First-principles data

| crystal | space group | system | method | remark | result | experiment |
|---|---|---|---|---|---|---|
| tetragonal Sn$_2$NbTiO$_6$ | I4mm, #107 | +3% (001) biaxial strain, out-of-plane dimension fixed | PBEsol | - | mean nearest-neighbour distance 2.027 Å; shortest bond length from O to its first coordination sphere 1.776 Å; distance from oxygen to the furthest atom in its first coordination sphere 2.069 Å | - |
| monoclinic SbTaCl$_8$ | P2, #3 | - | PBE+D3(BJ) | - | harmonic average of the effective mass of holes over crystal directions 1.801 m_e | - |
| Ag3Cu3Sn2 | Pm | +2% uniaxial strain along [001] | r²SCAN | - | density of states within about 0.2 eV of the Fermi energy 0.247 states/eV per atom; strain energy E$_s$ 0.763 meV atom⁻¹; uniaxial stress σ (positive in tension) 0.840 GPa | - |
| fct FePt | - | ε$_{biax}$ = -1% in the (001) plane | LDA | - | wavenumber of the lowest-lying optical phonon at the Brillouin zone centre (negative if imaginary) 169.6 cm-1 | - |
| trigonal CdZnSSe | P3m1, #156 | - | Stillinger-Weber (force field) | - | mean atomic volume 23.6 Å3/atom | - |
| monoclinic Cr$_2$Sb$_2$Fe$_2$O$_9$ | P2$_1$/c, #14 | - | PBE+U | - | maximum local spin moment 4.200 μ_B | - |
| cubic LaBiAl$_2$O$_6$ | Fm$\bar{3}$m, #225 | in the LaYAl$_2$O$_6$ lattice | PBEsol | - | calculated smallest valence-to-conduction band gap at the same k-point 2.270 eV | - |
| α-AlH$_3$ | - | uniaxially strained by +1% along [0001] | GW (G0W0@PBE) | - | calculated band gap E$_g$ 4.17 eV | unstrained AlH3 (R-3c): optical gap 3.72 eV (powder, UV-vis diffuse reflectance absorption edge) |
| trigonal Pb$_3$S$_2$Se | P$\bar{3}$m1, #164 | - | PET-OMat-S (machine-learned potential) | - | elastic stiffness constant C$_{44}$ 39.35 GPa; Hill-averaged Poisson ratio 0.275; speed of sound (longitudinal, polycrystalline) 3.273 km s⁻¹; isotropic aggregate V$_S$ 1.823 km s⁻¹; elastic-constant Debye temperature T$_D$ 198.9 K | - |
| tetragonal PdAs$_2$ | I4/mmm, #139 | - | vdW-DF-cx | - | mean atomic volume 17.7 Å3/atom | PdAs2 (Pa-3): volume 17.81 Å³/atom (diffraction) |
| PbSnO2 | P4/nmm | +1.6% biaxial strain in the (001) plane | PET-OMAD-S+D3(BJ) (machine-learned potential) | - | mean atomic volume 17.6 Å3/atom | - |
| monoclinic ordered In0.5Ga0.5AlO3 | Cm, no. 8 | +1.5% isotropic strain within the (010) plane | PBE0@PBE | - | calculated band gap E$_g$ 5.04 eV | - |
| rutile GeO$_2$ | - | - | HSE06 | - | calculated smallest valence-to-conduction band gap at the same k-point 3.545 eV | band gap 4.68 eV (rutile, 10 K, optical absorption) |
| tetragonal Ba$_2$CoZnS$_4$ | P4/mmm, #123 | - | PBEsol | doubtful | maximum local spin moment 1.288 μ_B | - |
| TiNbC2 | P-6m2 | - | WC | - | density of states within about 0.2 eV of the Fermi energy 0.677 states/eV per atom; avg. Fermi velocity v$_F$ 2.799 10⁵ m/s | - |
| rhombohedral RbBiF$_4$ | R$\bar{3}$m, #166 | - | PBEsol | - | harmonic average of the effective mass of holes over crystal directions 2.717 m_e | - |
| InB3N4 | Imm2 | - | r2SCAN+rVV10 | - | mass per unit volume 3.807 g cm⁻³; mean nearest-neighbour distance 1.521 Å; lattice parameter along the a axis 2.680 Å; b 12.94 Å; lattice parameter c 5.115 Å; average of the 3 shortest interatomic distances from the In site 1.881 Å | - |
| L12 TiPd$_3$ | - | in the TiZn$_3$ lattice | MACE-MPA-0 (machine-learned potential) | - | G$_{Hill}$ 95.09 GPa; isotropic Young's modulus in the Voigt–Reuss–Hill (VRH) scheme 244.5 GPa; elastic stiffness constant C$_{11}$ 291.7 GPa; elastic stiffness constant C$_{12}$ 139.3 GPa; elastic stiffness constant C$_{44}$ 110.2 GPa; Hill-averaged Poisson ratio 0.286 | - |
| tetragonal Ni$_2$PBr | P$\bar{4}$m2, #115 | - | PBE | - | mean atomic volume 17.7 Å3/atom | - |
| tetragonal PbBeS$_2$ | I4/mcm, #140 | - | r²SCAN | - | mass per unit volume 6.022 g cm⁻³; mean nearest-neighbour distance 2.392 Å; lattice parameter along the a axis 7.135 Å; lattice parameter c 6.074 Å; average of the 4 shortest interatomic distances from the Be site 2.177 Å | - |
| Y3Al2 | P42/mnm | - | PBEsol | - | density of states within about 0.4 eV of the Fermi energy 1.198 states/eV per atom | - |
| WSeTe | - | sheet, +4.5% biaxial strain in its plane | r²SCAN | - | wavenumber of the lowest-lying optical phonon at the Brillouin zone centre (negative if imaginary) 135.9 cm-1 | - |
| orthorhombic BaSrZr$_2$O$_6$ | Amm2, #38 | - | PBEsol | - | mass per unit volume 5.810 g cm⁻³; mean nearest-neighbour distance 2.205 Å; lattice parameter along the a axis 8.307 Å; b 5.876 Å; lattice parameter c 5.895 Å | - |
| orthorhombic Mn$_2$CoNi | Pmmm, #47 | 4 GPa | r²SCAN | - | net magnetic moment μ 0.32 μ_B/atom | - |
| BiSbI$_6$ | - | free-standing 2D crystal, +1% uniaxial strain along the shortest lattice vector | r²SCAN | - | VBM depth below vacuum 6.57 eV | - |
| Al$_2$SeS | - | free-standing 2D crystal, in-plane strain: +1.5%, biaxial | r2SCAN+D4 | doubtful | harmonic average of the effective mass of holes over crystal directions 2.561 m_e | - |
| ZrGe2SiO8 | P1 | - | PBEsol | - | E$_{form}$ -2.33 eV per atom | - |
| zinc-blende ZnS | F$\bar{4}$3m, #216 | uniaxially strained by -1.6% along [001] | SCAN | - | electron band mass 0.19 m_e | unstrained ZnS (zincblende, F-43m): electron mass 0.34 m_e (average mass at zone centre) |
| monoclinic Zr$_3$W$_3$C$_5$ | Cm, #8 | - | PBEsol | - | mean atomic volume 12.2 Å3/atom | - |
| monoclinic HfNbTi$_2$O$_8$ | Pm, #6 | shear strain of +1.2% between the [100] and [010] directions | PBE | - | mean nearest-neighbour distance 1.995 Å; shortest bond length from Nb to its first coordination sphere 1.958 Å; distance from niobium to the furthest atom in its first coordination sphere 2.062 Å | - |
| monoclinic Zn$_2$PbSb | Pm, #6 | - | MACE-MPA-0 (machine-learned potential) | doubtful | mean atomic volume 23.0 Å3/atom | - |
| zinc-blende CdTe | F-43m | -3% uniaxial strain along [111] | LDA | - | strain energy E$_s$ 4.907 meV atom⁻¹; uniaxial stress σ (positive in tension) -1.517 GPa | - |